monoclinic Si (P21/m); HSE12s; computed E_gap: 0.75 eV [measured: Si (phase not stated): band gap = 1.1 eV (indirect, bulk)]
SrAuIn2Ge (I4mm), -0.5% uniaxial strain along [110]; DFT-LDA; computed E_gap: 0.00 eV
orthorhombic Cd4ZnTe5 (Imm2); HSE06 hybrid DFT; computed E_gap: 1.61 eV [measured: Cd0.8Zn0.2Te (alloy, F-43m): optical gap = 1.57 eV (300 K, transmission cut-on energy, optical transmission)]
CuPt-ordered InAlP2, biaxially strained by -3% in the (0001) plane, cell otherwise fixed; DFT (PBEsol); computed E_gap: 0.97 eV [measured: In0.5Al0.5P (zincblende random alloy, F-43m): smallest direct gap = 2.6 eV (film, low-temperature optical absorption)]
monoclinic CaPt3ZnAl (P2/m); HSE06 hybrid DFT; computed E_gap: 0.00 eV
tetragonal Ga2AlSb3 (I-4m2), uniaxially strained by +3.6% along [100], zero transverse strain; HSE06 hybrid DFT; computed E_gap: 0.76 eV
orthorhombic CaMg2PdPt (Cmcm); HSE06 hybrid DFT; computed E_gap: 0.00 eV
tetragonal In2SbTe (P4/mmm), at the lattice parameters of Sc2SbTe; DFT (PBEsol); computed E_gap: 0.00 eV
β-BeO, -1% axial strain in the [110] direction; HSE06 hybrid DFT; computed E_gap: 9.21 eV [measured: unstrained BeO (wurtzite, P63mc): band gap = 10.6 eV]
monoclinic Rb2SiF2Cl4 (C2/m); r2SCAN0; computed E_gap: 7.12 eV
Ru2Pt3Ag (P4/mmm), on the lattice of Ru2Ni3Ag; vdW-DF2; computed E_gap: 0.00 eV
Sn2GeSi5 (P-42m), +3% uniaxial strain along [110]; HSE06 hybrid DFT; computed E_gap: 0.55 eV
Hg2Cd3S2Te3 (Imm2); HSE06 hybrid DFT; computed E_gap: 0.61 eV
TaTiCN (R3m); r2SCAN+rVV10; computed E_gap: 0.00 eV
orthorhombic Hf3Nb3Pd2 (Immm); DFT (PBEsol); computed E_gap: 0.00 eV
orthorhombic Nb3C (Immm); HSE06 hybrid DFT; computed E_gap: 0.00 eV